{"formula": "InAs (indium(III) arsenide)", "sg": "P-6m2", "xc": "mBEEF", "density of states N(E) averaged over approximately EF ± 0.2 eV [states/eV per atom]": 0.491}
{"formula": "RuW2Ta2", "sg": "I4/mmm", "xc": "PET-OMat-S (machine-learned potential)", "lowest ω_opt(Γ) (< 0 if imaginary) [cm^-1]": 94.95}
{"formula": "NaBrF6", "sg": "R-3m", "xc": "PET-MAD-S 1.6 (machine-learned potential)", "remark": "without LO-TO splitting", "highest optical phonon frequency at Γ [cm^-1]": 571}
{"formula": "GaCr3C2", "sg": "P63/mmc", "xc": "PET-OMat-S (machine-learned potential)", "C44 [GPa]": 131.0, "VRH Poisson's ratio": 0.235, "longitudinal acoustic velocity (polycrystalline average) [km s⁻¹]": 7.075, "transverse wave speed cT in a polycrystalline solid [km s⁻¹]": 4.165, "Debye temperature (elastic) [K]": 630.6}
{"formula": "Mg2GeSn3O6", "sg": "Cm", "xc": "GGA-PBEsol", "ΔHf [eV/atom]": -1.64}
{"formula": "Au5Ge", "sg": "C2/m", "xc": "GGA-PBEsol", "density of states N(E) averaged over approximately EF ± 0.2 eV [states/eV per atom]": 0.269}
{"formula": "Fe4Co2PdNi", "sg": "P4mm", "case": "at 6 GPa", "xc": "LDA (VWN)", "density of states N(E) averaged over approximately EF ± 0.2 eV [states/eV per atom]": 1.014, "degree of spin polarisation around EF [%]": -62.68, "maximum local spin moment [μB]": 2.704}
{"formula": "chalcopyrite ZnSnAs2", "sg": "I-42d", "case": "+0.8% uniaxial strain along [110]", "xc": "HSE06 hybrid DFT", "volume [A^3/atom]": 25.6, "observed": "unstrained ZnSnAs2 (I-42d): volume = 25.04 Å³/atom (diffraction)"}
{"formula": "Ga2Pt4HfMg", "sg": "Amm2", "xc": "r2SCAN meta-GGA", "ρ [g/cm³]": 14.29, "mean distance to the closest neighbouring atom [Å]": 2.602, "a [Å]": 7.193, "cell parameter along the b axis [Å]": 3.339, "lattice constant c [Å]": 10.87, "mean distance d_avg of the 13 nearest atoms from the Hf site [Å]": 2.943}
{"formula": "MgAl2O4", "sg": "Cmce", "xc": "r2SCAN meta-GGA", "CBM effective mass [mₑ]": 0.38}
{"formula": "rhombohedral aluminium carbide", "case": "+1.12% [0001]/[11-20] shear strain", "xc": "r2SCAN meta-GGA", "computed bandgap energy [eV]": 1.67, "observed": "unstrained Al4C3 (R-3m): band gap = 2.0 eV (approximate value)"}
{"formula": "HfLi2K2S4", "sg": "C2/m", "xc": "GGA-PBEsol", "volume [A^3/atom]": 20.8}
{"formula": "Pb2CdNSb", "sg": "P4/mmm", "xc": "OFR2", "density of states N(E) averaged over approximately EF ± 0.2 eV [states/eV per atom]": 0.277}
{"formula": "In8Rh4Co2SrBa", "sg": "P2/m", "xc": "HSE06 hybrid DFT", "ΔHf [eV/atom]": -0.30}
{"formula": "SrCaTi2O6", "sg": "Pmn21", "xc": "GGA-PBEsol", "ΔHf [eV/atom]": -3.27}
{"formula": "Cu2USr2S5", "sg": "C2/m", "case": "+3% [001]/[010] shear strain", "xc": "GGA-PBEsol", "total magnetic moment per atom [μB/atom]": 0.20}
{"formula": "CrP2Se6", "sg": "R3", "xc": "GAM", "computed bandgap energy [eV]": 0.00}
{"formula": "FeYb2H6", "sg": "Fm-3m", "xc": "GGA-PBEsol", "K0 [GPa]": 72}
{"formula": "In3AgSb3", "sg": "I4mm", "case": "at a pressure of 1.5 GPa", "xc": "BEEF-vdW", "density of states N(E) averaged over approximately EF ± 0.2 eV [states/eV per atom]": 0.492}
{"formula": "BaCuZn2", "sg": "Cmcm", "case": "+1.5% uniaxial strain along [100]", "xc": "r2SCAN meta-GGA", "computed bandgap energy [eV]": 0.00}
{"formula": "PtLaMg2", "sg": "Cmcm", "xc": "HSE06 hybrid DFT", "volume [A^3/atom]": 23.5}
{"formula": "Zn3Cd3Se5Te", "sg": "P3m1", "xc": "LDA+U", "CBM effective mass [mₑ]": 0.07}
{"formula": "AlZr2B", "sg": "R-3m", "xc": "PBEsol+SOC", "density of states N(E) averaged over approximately EF ± 0.2 eV [states/eV per atom]": 0.586, "mean magnitude of the group velocity on the Fermi surface [10⁵ m/s]": 3.824}
{"formula": "Cu6IrNi", "sg": "P4/mmm", "xc": "GGA-PBEsol", "volume [A^3/atom]": 11.6}